Computed values

At the PET-OMAD-S (machine-learned potential) level, TiIrSi (Pnma) (uniaxially strained by -0.5% along [001]) shows a volume of 14.3 Å³/atom.

According to optB88-vdW, Hf2MoPt (P4/mmm) has an elastic Debye temperature of 267.6 K.

At the DFT (PBEsol) level, Zn3CdHg2S6 (P1) shows a shear modulus (Hill average) of 23.82 GPa, a Young's modulus (Hill average) of 64.05 GPa, a Poisson's ratio (Hill average) of 0.345, a longitudinal speed of sound in a polycrystal of 4.201 km/s and a transverse speed of sound in a polycrystal of 2.045 km/s.

At the DFT-LDA level, Ba2SrCaTe4 (P2/m) shows a volume of 36.6 Å³/atom.

At the HSE06+D3 level, Bi6Se4S2Te3 (P-1) shows a computed smallest direct gap of 1.556 eV and an energy relative to the Cm order of -0.082 meV/atom.

At the PET-OMAD-S (machine-learned potential) level, RuCuZn2 (Fm-3m) shows a volume of 12.7 Å³/atom.

According to WC, TaFeAs (P-62m) has a density of states within about 0.2 eV of the Fermi level of 0.694 states/eV per atom, a spin polarisation near the Fermi level of 20.09 % and a largest spin moment on one atom of 0.448 μB.

At the HSE06@PBE level, orthorhombic silicon diselenide (under biaxial strain of +1.5% in the (001) plane) shows a computed band gap of 2.70 eV. When unstrained SiSe2 (phase not stated) is measured, the band gap is 2.4 eV.

At the DFT-LDA level, hcp aluminum (uniaxially strained by -1.6% along [0001]) (remark: doubtful: the k-mesh, or the interpolation on it, may be too coarse) shows a volume of 15.7 Å³/atom. In the lab, unstrained Al (Fm-3m) shows a volume of 16.60 Å³/atom (diffraction).

At the r2SCAN meta-GGA level, Ti2Ag5 (R-3m) (pressurized to 12 GPa) shows a change in volume of -8.594 %.

According to r2SCAN meta-GGA, GaBAs2 (P-4m2) has a formation energy of -0.09 eV/atom.

At the HSEsol level, MoSnS2Te2 (P-3m1) shows a computed band gap of 0.00 eV.

At the r2SCAN meta-GGA level, Mn4Hg2SeTe5 (Cm) shows a density of 5.760 g/cm³, a mean distance to the nearest neighbour of 2.707 Å, a lattice constant a of 16.60 Å, a lattice constant b of 4.508 Å, a lattice constant c of 10.69 Å and a β of the conventional cell of 105.4 °.

According to DFT (PBEsol), Ir3Pt5 (P4/mmm) has a volume of 14.7 Å³/atom.

At the HSE06 hybrid DFT level, K2MgPbI6 (Fm-3m) shows a volume of 44.6 Å³/atom.

According to SevenNet-l3i5 (machine-learned potential), Na2InGaTe4 (Pmm2) has a volume of 37.8 Å³/atom.

According to vdW-DF2, CdHgSeTe (Pmm2) (under biaxial strain of +1% in the (010) plane) has an energy relative to the unstrained cell of 1.258 meV/atom and a mean in-plane stress, positive in tension of 0.560 GPa.

At the PBEsol+SOC level, Hf2TeSe6 (P-31m) shows a mean electron effective mass of 5.31 m_e.

At the DFT (PBEsol) level, ZrIrCo4 (F-43m) (uniaxially strained by +1% along [001]) shows a net magnetic moment of 1.00 μB/atom.

According to HSE06 hybrid DFT, Ag2HgSnSe4 (Pmn21) (+1% uniaxial strain along [010]) has a computed smallest direct gap of 0.461 eV.

At the M06-HF level, RbAu2As (Cmcm) (on the lattice of CsAu2As) shows a computed band gap of 5.64 eV.

At the vdW-DF3-opt1 level, In3Al3P2As4 (P3m1) (+1.5% biaxial strain in the (0001) plane) shows a computed band gap of 0.40 eV.

At the mBEEF level, Ti2TaAl3 (Cmmm) shows a density of states within about 0.2 eV of the Fermi level of 0.608 states/eV per atom.

According to rVV10, C4H9Sb7 (P2_1/m) (remark: doubtful: the cells may differ in a second way, such as a distortion that only some of them made, so their differences needn't come from the stated change) has a density of states within about 0.4 eV of the Fermi level of 0.156 states/eV per atom.

According to PBE0, CoGeF4 (C2/c) has a net magnetic moment of 0.50 μB/atom.

According to PET-MAD-S 1.6 (machine-learned potential), YScIn6 (P4/mmm) has a formation energy of -0.47 eV/atom.

According to WC, Cu2CdGeS2Te2 (Fmm2) has a computed band gap of 0.00 eV.

At the DFT (PBEsol) level, GeBi2Se4 (R-3m) (-0.8% biaxial strain in the (0001) plane) shows a lattice constant a of 3.828 Å, a lattice constant c of 40.51 Å, a density of 7.816 g/cm³, a mean distance to the nearest neighbour of 2.774 Å, a shortest distance from Se to its first shell of neighbours of 2.663 Å and a longest distance from Se to its first shell of neighbours of 3.008 Å.

According to PBEsol+DMFT, LaMn2SiN (Cmcm) (uniaxially strained by +0.75% along [100]) has a largest lasting moment of a d shell in the paramagnet of 3.574 μB and a largest instantaneous moment of a d shell of 3.778 μB.

At the HSE06 hybrid DFT level, Ni3Fe (Pmmm) shows a computed band gap of 0.00 eV.

According to HSE06 hybrid DFT, TiTaCo3Ag (R3m) (remark: doubtful: it includes the strain energy of another functional's geometry) has a formation energy of 0.05 eV/atom.

At the DFT (PBEsol) level, Hf2GaAl3 (R-3m) (remark: without LO-TO splitting) shows a highest zone-center phonon frequency of 481 cm-1.